Calculated properties

Q: What does r²SCAN give for Li$_{5}$AsS$_{4}$Cl$_{2}$ in Amm2?
A: The electronic permittivity by r2SCAN is 3.84.

Q: What does r²SCAN give for Ca$_{7}$Hg$_{5}$O$_{6}$Br$_{12}$ in Pm?
A: The electronic permittivity by r2SCAN is 3.73.

Q: What does r²SCAN give for alpha-zirconium nitride iodide?
A: The electronic permittivity by r2SCAN is 5.99.

Task: estimate the r²SCAN result for LiGaTeCl$_{2}$ in Pmn2$_{1}$.
Answer: electronic permittivity by r2SCAN 4.34

Q: What does r²SCAN give for Cs2BrCl5 in P2/m?
A: The electronic permittivity by r2SCAN is 3.31.

Q: What does r²SCAN give for Cs$_{2}$AgPbCl$_{5}$ in Ima2?
A: The electronic permittivity by r2SCAN is 3.10.

Task: estimate the r²SCAN result for SnIBr (tin(II) bromide iodide) in Imma.
Answer: electronic permittivity by r2SCAN 8.78

Task: estimate the r²SCAN result for cubic CsPbCl3 in Pm-3m.
Answer: electronic permittivity by r2SCAN 3.62

Task: estimate the r²SCAN result for cadmium germanium phosphide chalcopyrite.
Answer: electronic permittivity by r2SCAN 10.84
In the lab, it shows an electronic permittivity of 9.85 (chalcopyrite).

Task: estimate the r²SCAN result for LiTlC$_{4}$O$_{4}$ in I$\bar{4}$.
Answer: electronic permittivity by r2SCAN 3.38

Task: estimate the r²SCAN result for K$_{2}$NaBP$_{2}$ in Immm.
Answer: electronic permittivity by r2SCAN 4.32

Q: What does r²SCAN give for LiSb(CO$_{3}$)$_{2}$ in R$\bar{3}$?
A: The electronic permittivity by r2SCAN is 3.90.

Task: estimate the r²SCAN result for Li$_{3}$H$_{2}$F in Cmcm.
Answer: electronic permittivity by r2SCAN 2.66

Q: What does r²SCAN give for RbSn$_{2}$F$_{5}$ in Imm2?
A: The electronic permittivity by r2SCAN is 3.18.

Q: What does r²SCAN give for GeF$_{3}$ in P2$_{1}$/c?
A: The electronic permittivity by r2SCAN is 2.29.

Q: What does r²SCAN give for RbBe$_{2}$F$_{5}$ in C2?
A: The electronic permittivity by r2SCAN is 1.78.

Task: estimate the r²SCAN result for Sr$_{2}$GeO$_{4}$ (strontium orthogermanate) in Fddd.
Answer: electronic permittivity by r2SCAN 3.05

Task: estimate the r²SCAN result for RbHf$_{2}$N$_{3}$ in I4/mmm.
Answer: electronic permittivity by r2SCAN 6.27

Task: estimate the r²SCAN result for LiIn$_{2}$SbO$_{6}$ in Pmn2$_{1}$.
Answer: electronic permittivity by r2SCAN 3.79

Q: What does r²SCAN give for Pb2ZrTiO6 in R3m?
A: The electronic permittivity by r2SCAN is 6.10.
In experiments on PbZr0.5Ti0.5O3 (perovskite, P4mm), the electronic permittivity is 5.64 (film, spectroscopic ellipsometry).

Task: estimate the r²SCAN result for CaCuI$_{3}$ in C2/m.
Answer: electronic permittivity by r2SCAN 4.35

Q: What does r²SCAN give for Cs$_{2}$SnI$_{6}$ (cesium hexaiodostannate) in Fm$\bar{3}$m?
A: The electronic permittivity by r2SCAN is 4.65.

Task: estimate the r²SCAN result for Zn$_{2}$PCl in I$\bar{4}$2d.
Answer: electronic permittivity by r2SCAN 5.53

Q: What does r²SCAN give for Ga2Se3 in R3m?
A: The electronic permittivity by r2SCAN is 7.94.
As measured, Ga2Se3 (phase not stated) has an electronic permittivity of 8.9.